Calculated properties

MgPb3Se3Te (R3m), on the lattice of CdPb3Se3Te; DD-RSH-CAM; theoretical direct band gap: 2.225 eV
Na2Mg2AsSb (P4mm); MS2; theoretical direct band gap: 1.117 eV
HfOS (hafnium oxysulfide) (P4/nmm, tetragonal); B1WC; theoretical direct band gap: 1.984 eV
ordered Mg0.25Cd0.75Te (Pmm2, orthorhombic); GGA-PBEsol; theoretical direct band gap: 1.031 eV
Hg2ZnSSe2 (Imm2), on the lattice of Cd2ZnSSe2; HSE; theoretical direct band gap: 0.679 eV
rhodium aluminum sulfide RhAl3S6 (R-3, rhombohedral), +1.6% axial strain along [0001] at fixed cross-section; r²SCAN; theoretical direct band gap: 1.328 eV
AgC2N3 (silver dicyanamide) (Pnma, orthorhombic), ε_[001] = -3%, uniaxial; GW (G0W0@PBE); theoretical direct band gap: 5.557 eV
ordered Ge0.625Si0.375 (Cm, monoclinic), +1% biaxial strain parallel to (010); LDA; theoretical direct band gap: 0.526 eV
LN-type zinc metatitanate, -3% biaxial strain parallel to (0001); rev-vdW-DF2; theoretical direct band gap: 2.831 eV; vs experimental value: unstrained ZnTiO3 (R-3): band gap = 3.06 eV
zinc tantalum vanadium oxide ZnTaVO6 (P1, triclinic), +2% biaxial strain parallel to (001); HSE; theoretical direct band gap: 4.101 eV
potassium lithium arsenide KLi2As (R3m, rhombohedral); MVS; theoretical direct band gap: 1.032 eV
ScNbO4 (scandium niobate) (Pnc2, orthorhombic); HSE; theoretical direct band gap: 4.927 eV; vs experimental value: ScNbO4 (monoclinic wolframite-type, P2/c): band gap = 4.8 eV (powder, UV-vis diffuse reflectance)
Cs5F4Cl (C2/m, monoclinic), strained +3.38% in shear between [100] and [010]; rMS-RPBEl; theoretical direct band gap: 6.130 eV
lanthanum gallium oxide La3GaO6 (Cmc21, orthorhombic), at 12 GPa; HSE; theoretical direct band gap: 5.852 eV
ordered Hf0.5Ti1.5SiC3 (P3m1, trigonal); HSE; theoretical direct band gap: 1.551 eV
HfRb2Cl2I4 (C2/m, monoclinic); HSEsol; theoretical direct band gap: 3.290 eV; directionally averaged hole effective mass (harmonic mean): 1.148 m_0
NbInTlKTe4 (I222, orthorhombic); r²SCAN; theoretical direct band gap: 1.216 eV
ordered Cd0.5Zn0.5Te (R3m, rhombohedral); GW (G0W0@HSE06); theoretical direct band gap: 2.031 eV
actinium indium telluride AcInTe2 (P21/m, monoclinic); r2SCANh; theoretical direct band gap: 1.985 eV
mercury hafnium chloride HgHfCl6 (R-3, rhombohedral), ε_[0001] = +3%, uniaxial; r²SCAN; theoretical direct band gap: 2.517 eV
CaTe (calcium telluride) (P63/mmc, hexagonal), at 1.5 GPa; HSE; theoretical direct band gap: 2.807 eV
GaSb (gallium antimonide) (R-3m, rhombohedral), ε_[0001] = +2%, uniaxial; HSE12s; theoretical direct band gap: 0.539 eV; vs experimental value: unstrained GaSb (zincblende, F-43m): band gap = 0.81 eV (4 K)
ordered CsAuSe0.5Te0.25S0.25 (Imm2, orthorhombic), using the Rb4Au4Se2TeS cell parameters; HISS; theoretical direct band gap: 2.744 eV
chalcopyrite lithium thioindate; HSE; theoretical direct band gap: 3.296 eV; directionally averaged hole effective mass (harmonic mean): 0.723 m_0; vs experimental value: LiInS2 (Pna21): band gap = 3.56 eV (295 K, optical transmittance)
Ge2Si (I-4m2, tetragonal), strained +3% in shear between [001] and [110]; B1WC; theoretical direct band gap: 1.042 eV
barium strontium tungsten oxide Ba2SrWO6 (Fm-3m, cubic), using the Ba2SrSeO6 cell parameters; HSE; theoretical direct band gap: 4.502 eV
Zn3BeS2Se2 (Amm2, orthorhombic); DD-PBE0; theoretical direct band gap: 3.307 eV
rubidium cadmium fluoride Rb2CdF4 (I4/mmm, tetragonal); r2SCAN+D3(BJ)-ATM; theoretical direct band gap: 5.700 eV
Ba3Sc2O6 (I4/mmm); DSH; theoretical direct band gap: 4.876 eV
potassium scandium indium oxide K2ScInO4 (P2/m, monoclinic), using the K2TlInO4 cell parameters; LDA; theoretical direct band gap: 2.490 eV
rubidium yttrium sulfide RbYS2 (P63/mmc, hexagonal); WC; theoretical direct band gap: 2.907 eV
gamma-TeO2 (P212121), -3.6% uniaxial strain along [100]; HSE; theoretical direct band gap: 4.463 eV; vs experimental value: unstrained TeO2 (alpha-TeO2 (paratellurite), P41212): smallest direct gap = 3.79 eV (powder, diffuse reflectance spectroscopy)